DFT results

formula  space group  system  experiment  theory  remark  result
hexagonal Cd3B2Ge3C2  P-6m2  -  -  LDA  -  density of states within about 0.2 eV of the Fermi level 0.340 states/eV per atom
orthorhombic manganese iron boride (MnFe7B4)  Cmm2  +2.4% biaxial strain in the (001) plane, other dimensions held  -  PBEsol  -  net magnetic moment 1.11 μB/atom
rock-salt zinc monoxide  Fm-3m  started as C2/c  ZnO (P63mc): volume 11.90 Å³/atom (293 K, diffraction)  PBE  -  volume 10.1 Å³/atom
trigonal Ti2MoS2Se4  P3m1  -  -  rev-vdW-DF2  -  density of states within about 0.2 eV of the Fermi level 0.315 states/eV per atom
orthorhombic CsGeClI2  Pmmm  -  -  PBEsol  -  volume 36.2 Å³/atom
rhombohedral chromium iridium silicide (CrIr3Si4)  R3  -  -  PET-OMat-S (machine-learned potential)  -  volume 13.6 Å³/atom
rhombohedral lutetium gallium aluminum oxide (LuGaAl2O6)  R3  -  -  PBE  -  density 6.377 g/cm³; mean distance to the nearest neighbour 1.944 Å; lattice constant a 5.126 Å; lattice constant c 13.55 Å; mean distance from the Lu site to its 6 nearest neighbours 2.242 Å
orthorhombic scandium cobalt silicide (ScCoSi)  Pnma  -2.25% uniaxial strain along [100]  -  PBEsol  doubtful: the average over energy may be far from the value at the Fermi level itself, and can even change the other way  density of states within about 0.4 eV of the Fermi level 0.543 states/eV per atom
PbGeCS  P3m1  -1.5% biaxial strain in the (0001) plane  -  PBE+D3(BJ)  -  strain normal to the (0001) plane 0.604 %
27R-SiC  R3m  +1.6% uniaxial strain along [11-20]  unstrained SiC (alpha, wurtzite, P63mc): electron mass 0.6 m_e (300 K)  GFN1-xTB (tight binding)  -  mean electron effective mass 0.58 m_e
Ce2HfO6  Immm  -  -  MACE-MPA-0 (machine-learned potential)  -  bulk modulus 198 GPa
orthorhombic Au-Cu-In compound Au2CuIn  Pmmm  -  -  PBEsol  without LO-TO splitting  highest zone-center phonon frequency 162 cm-1
hexagonal Ag-In-Sn compound AgInSn2  P-6m2  -  -  MACE-MPA-0 (machine-learned potential)  without LO-TO splitting  highest zone-center phonon frequency 137 cm-1
monoclinic ordered In0.25Ga0.75Se  Cm  +2.25% uniaxial strain along [100], other dimensions held  -  PBE+D3  -  calculated smallest direct gap 0.777 eV
orthorhombic Mn-Fe-Pt-Pd compound MnFePtPd  Cmmm  +1% biaxial strain in the (001) plane  -  PBEsol  -  density of states within about 0.2 eV of the Fermi level 0.979 states/eV per atom; spin polarisation near the Fermi level -47.00 %; largest spin moment on one atom 3.536 μB; energy relative to the unstrained cell 3.050 meV/atom; mean in-plane stress, positive in tension 3.601 GPa
B2 ScCu  Pm-3m  -  volume 17.26 Å³/atom (diffraction)  r²SCAN  -  volume 17.0 Å³/atom
tetragonal hafnium tin oxide (Hf2SnO6)  I4/mmm  at 4 GPa  -  PBE  -  hole mass (harmonic mean over directions) 0.868 m_e
Al4P2AsSb  Pmm2  -1% biaxial strain in the (010) plane  -  PET-OMat-S (machine-learned potential)  -  volume 23.3 Å³/atom
tetragonal WMoGe2Si2  P4mm  +1% uniaxial strain along [110], other dimensions held  -  PET-OMat-S (machine-learned potential)  -  energy relative to the unstrained cell 1.740 meV/atom; uniaxial stress, positive in tension 3.787 GPa
rhombohedral barium fluorotitanate (BaTiF6)  R-3  -  -  PBEsol  doubtful: it includes the strain energy of another functional's geometry  formation energy -3.65 eV/atom
trigonal barium magnesium phosphide (BaMg2P2)  P-3m1  +0.75% biaxial strain in the (0001) plane  -  GW (G0W0@PBEsol)  -  calculated smallest direct gap 2.532 eV
trigonal Pd-In-Sn compound Pd9In2Sn  P-3m1  -  -  LDA (VWN)  doubtful  density of states within about 0.4 eV of the Fermi level 0.597 states/eV per atom
tetragonal Co-Pd-Ni compound CoPd2Ni  P4/mmm  +1.5% biaxial strain in the (110) plane  -  LDA  -  net magnetic moment 0.82 μB/atom
alpha-arsenic  -  +1.2% uniaxial strain along [1-100]  -  PBE+D3(BJ)  -  mean transverse strain -0.369 %